Computed values

Formula	Space group	Method	Formation energy [eV/atom]	lab value
RbBO2	R-3c	r2SCAN	-2.44	formation enthalpy -971 kJ/mol (298 K)
B2 IrZr	-	PBEsol	-0.77	-
rock-salt NaBr	Fm-3m	vdW-DF-cx	-1.62	formation enthalpy -361.4 kJ/mol (B1, 298 K)
Ga4BaSe7	Pc, No. 7	B3LYP	-1.03	-
infinite-layer NiLaO2	-	HSEsol	-2.53	-
ZnAs2	P21/c	HSEsol	-0.22	formation enthalpy -7.6 kcal/mol (298 K)
Co2MnSn	Fm-3m	LDA	-0.03	formation enthalpy -62.5 kJ/mol (give or take 0.029, at 298 K, by direct synthesis calorimetry)
Cu4KAsS4	P2_1, No. 4	vdW-DF-cx	-0.40	-
Cs3As	P6_3cm, No. 185	LAK	-0.38	-
Ru2CeSi2	I4/mmm, No. 139	r²SCAN+D4	-0.95	-
BiAgP2S6	P-1, No. 2	rVV10	-0.29	-
Mn2SiO4	Pnma	r²SCAN0	-2.62	formation enthalpy -1730.5 kJ/mol (298 K)